formula & space group & system & functional & volume [Å³/atom] & expt. \\
\hline
C5H8NO3PS & P21/c, #14 & - & r2SCAN+D3(BJ) & 10.0 & volume = 10.47 Å³/atom (180 K, diffraction) \\
Co4Ga & I4/m & - & PBEsol & 10.8 & - \\
BaAl4 & I4/mmm, #139 & (001) plane strained biaxially by +1.5% & SCAN & 23.9 & - \\
V10Cr & C2/m & - & r2SCAN & 13.1 & - \\
Sc3Se2S2 & C2/m, #12 & uniaxially strained by +1% along [010] & r2SCAN & 22.4 & - \\
C4H4N8O2 & P21/c, #14 & external pressure of 6 GPa & rVV10 & 8.3 & C4H4N8O2 (P21/c) at ambient pressure: volume = 10.03 Å³/atom (153 K, diffraction) \\
LiMgSc8Cd2Zn4 & P2/m, #10 & - & PBEsol & 19.6 & - \\
gamma′-tetracobalt nitride & - & - & LDA & 9.6 & - \\
Ga2Al2NAs3 & Cm, #8 & - & r2SCAN & 19.1 & - \\
Zr3Ru3Si2Ge & P-6, #174 & - & PBEsol & 15.8 & - \\
Pt2Sn & P63/mmc & - & PET-OMat-S (machine-learned potential) & 17.5 & - \\
C2Cl4N3P & Cmcm & at 8 GPa & rVV10 & 15.2 & - \\
RuWO5 & C2/c, #15 & - & MACE-MPA-0 (machine-learned potential) & 12.5 & - \\
K3TaSeTe3 & Cmc21 & Cm order with 39% unlike pairs & HSE06 & 38.8 & - \\
MgTaCoAu & P4mm, #99 & - & PBEsol & 15.5 & - \\
ordered Ba2Al0.5In0.5SnSb & Pm, #6 & - & PBEsol & 35.8 & - \\